Computed values

Formula, Space group, System, Theory, Remark, Result, observed
L12 Ni3Si, -, "Ag incorporated on the Ni sublattice, 1 in every 24 substituted", GGA-PBE, -, density of states within about 0.4 eV of the Fermi level 0.493 states/eV per atom, -
Ca2Cl3Br, P-6m2, -, GGA-PBEsol, -, lattice constant a 4.710 Å; lattice constant c 10.68 Å; density 2.155 g/cm³; mean distance to the nearest neighbour 2.662 Å; shortest distance between two atoms 2.595 Å, -
GeCu2O4, Fddd, -, PBE+D3, -, density of states within about 0.4 eV of the Fermi level 0.505 states/eV per atom, -
Ti3MoSi2C6, C2, "neutral missing C atom (site 1 of 3), pure-element reservoirs, 36-atom supercell", r2SCAN+SOC, doubtful: it includes the strain energy of another functional's geometry, formation energy 1.50 eV, -
Ga4PAs3, Pm, "Ge incorporated on the As sublattice (site 1 of 3), 8.33% Ge doping", optB88-vdW, -, computed widest gap near the Fermi level 0.610 eV; computed gap between filled and empty levels 0.000 eV, "Ga4PAs3 (alloy, F-43m): band gap = 1.72 eV (film, photoluminescence)"
MnCoS2, R-3m, "(11-20) face, 5.3 Å slab", GGA-PBE, -, work function 4.32 eV, -
Ga2Te2Se, Cc, -, GGA-PBE, -, hole mass (harmonic mean over directions) 0.367 m_e, -
Ga4Al4SiGe3O20, P1, -, GGA-PBE, -, density 4.088 g/cm³; mean distance to the nearest neighbour 1.787 Å; lattice constant a 5.799 Å; lattice constant b 8.097 Å; lattice constant c 8.242 Å; mean distance from Ge to its 4 nearest neighbours 1.771 Å, -
Mg2AsI, R3m, "(11-20) face, 11.2 Å slab", PBE+D3, -, ionization energy 4.99 eV, -
Fe2Ni3, Immm, -, GGA-PBEsol, -, computed band gap 0.00 eV, -
Ga2S3, R-3c, "(11-20) face, 6.2 Å slab", HSE06@PBE, -, computed band gap 2.14 eV, "bulk Ga2S3 (monoclinic, Cc): band gap = 3.05 eV (single crystal, 300 K, thermoreflectance)"
AgCuF4, P2_1/c, "2D sheet, 2 ML", PBE+D3(BJ), -, ionization energy 6.93 eV, -
Sc2GaAl3N6, C2/m, -, GGA-PBE, -, mean distance from Sc to its 6 nearest neighbours 2.202 Å; mean distance from Ga to its 6 nearest neighbours 2.161 Å, -
NbSnS3Se, Cm, "2D sheet, 1-layer", rVV10, -, cleavage energy 0.37 J/m2, -
Mg3Zn2CdS3Se3, P31m, -, r2SCAN+D3(BJ)-ATM, -, shear modulus (Hill average) 21.24 GPa; Young's modulus (Hill average) 57.13 GPa; highest zone-centre vibration of the computed cell 348.9 cm⁻¹; energy of mixing from MgZnSSe and MgCdSSe in the P3m1 structure -5.271 meV/atom; Poisson's ratio (Hill average) 0.345; longitudinal speed of sound in a polycrystal 4.836 km/s, -
HfTiSi2, P2_1/m, "(010) face, 5.6 Å slab", WC, doubtful: it includes the strain energy of another functional's geometry, surface energy 2.05 J/m2, -
alpha-CsCl, -, "(110) face, 14.1 Å slab", PET-OMAD-S (machine-learned potential), -, surface energy 0.16 J/m2, -
Ba2TiSnO6, Fm-3m, "Sb incorporated on the Sn sublattice, 1 in every 4 substituted", GGA-PBE, -, computed widest gap near the Fermi level 1.269 eV; computed gap between filled and empty levels 0.000 eV, -
In2AlGaP2As2, Fmm2, "Sn substituting for Al, 1 in 4", r²SCAN, doubtful, substitution energy 1.98 eV, -
CoAl, P-6m2, "(11-20) face, 8.1 Å slab", GGA-PBEsol, -, density of states within about 0.2 eV of the Fermi level 0.834 states/eV per atom; largest spin moment on one atom 1.047 μB, -
ZnCr2S4, I4_1/amd, "Mg incorporated on the Zn sublattice, 1 in every 4 substituted", SevenNet-0 (machine-learned potential), -, substitution energy -1.13 eV, -
CaCdC2O6, P2_1/c, -, GGA-PBE, -, formation energy -1.83 eV/atom, -
HfN, P6_3mc, "(11-20) face, 8.6 Å slab", GGA-PBE, -, density of states within about 0.2 eV of the Fermi level 0.351 states/eV per atom, -
CoPtCu5, Cm, -, GGA-PBEsol, -, computed band gap 0.00 eV, -
GeAsSe, -, "In incorporated on the Ge sublattice (site 2 of 2) in a sheet, 1 in every 8 substituted", GGA-PBEsol, -, electron affinity 5.54 eV, -
cubic CdSe, F-43m, "(110) face, 8.6 Å slab", BLYP+D3(BJ), -, computed smallest direct gap 1.464 eV, "bulk CdSe (sphalerite, F-43m): band gap = 1.7 eV (300 K, direct)"
delta-MoN, P63mc, "neutral O interstitial, 32-atom cell, N-rich", RPBE, doubtful: it includes the strain energy of another functional's geometry, formation energy 4.68 eV, -
AgCuNiSn, F-43m, "(110) face, 8.7 Å slab", GGA-PBE, -, work function 4.39 eV, -
HgTe, F-43m, "(110) face, 7.0 Å slab", HSE, -, electron affinity 4.08 eV, HgTe (F-43m): electron affinity = 5.5 eV
TiSi, Cmmm, "neutral Si-on-Ti antisite, under +0.8% of biaxial strain in the (010) plane, 32-atom cell, Si-rich", GGA-PBEsol, -, formation energy -0.09 eV, -
InGaS2, R3m, "2D sheet, 2 ML", vdW-DF, doubtful, electron affinity 4.78 eV, -
PbC2O4, P-1, "N incorporated on the C sublattice (site 1 of 2), 1 in every 8 substituted", rev-vdW-DF2, -, net spin moment of the cell 0.999 μB; largest spin moment on one atom 0.263 μB, -